Simulation summary

TPSS run on Mg5Cd3S8 [P222] (remark: doubtful: it includes the strain energy of another functional's geometry) finished: E_f = -1.16 eV per atom
DFT-PBEsol run on TaWRu2Co2 [Imm2] finished: electronic DOS in a window of about ±0.2 eV centered on the Fermi energy = 1.439 states/eV per atom, spin polarisation of the electronic states near the Fermi level = -1.61 %
DFT-r2SCAN run on CaCo2Se4 [Fd-3m] finished: theoretical density = 5.218 g/cm^3, average nearest-neighbor distance ⟨dNN⟩ = 2.486 Å, a-axis length = 10.65 Å, mean bond length between the Se site and its 4 nearest neighbours = 2.515 Å
DFT-PBE run on SrFeO2 [P4/mmm], under biaxial strain of +2.4% in the (001) plane, other dimensions fixed finished: calculated VBM–CBM gap = 0.00 eV
WC run on TiRuNiAl [P4mm] (remark: doubtful) finished: average vF = 3.560 10⁵ m/s
PBE+U run on LuVMn6O12 [C2/m] finished: volume = 10.7 A^3/atom
PET-OMat-S (machine-learned potential) run on CeYCo6B4 [P6/mmm] finished: min. optical phonon freq. at Γ (imag. as negative) = 94.08 cm⁻¹
PBE+D3(BJ) run on demicheleite-(Cl) (BiSCl) [Pnma], -1.5% uniaxial strain along [010] finished: a-axis length = 7.793 Å, b = 3.927 Å, unit cell dimension c = 9.829 Å, theoretical density = 6.105 g/cm^3, average nearest-neighbor distance ⟨dNN⟩ = 2.733 Å, minimum first-shell coordination distance d_min of Bi = 2.639 Å [lab value: BiSCl (Pnma): a = 7.7, b = 4, c = 9.87 Å (diffraction, on the paper's own axes); unstrained BiSCl (Pnma): density 6.04 g/cm³ (298 K, X-ray)]
DFT-PBEsol run on SnGe2Si3N8 [Pm], -1.2% biaxial strain in the (001) plane finished: calculated minimum direct band gap = 2.506 eV
LAK run on ScPb2TaO6 [Amm2] finished: volume = 14.3 A^3/atom
MACE-MPA-0 (machine-learned potential) run on MgZn5O6 [P31m] finished: E_f = -1.77 eV per atom
DFT-HSE06 run on AlFeO3 [R3c] (remark: not the ground state) finished: net magnetic moment μ = 1.00 μB per atom [lab value: AlFeO3 (orthorhombic, Pna21): saturation moment per atom 0.08 μB (powder, approximate, spontaneous magnetization per Fe)]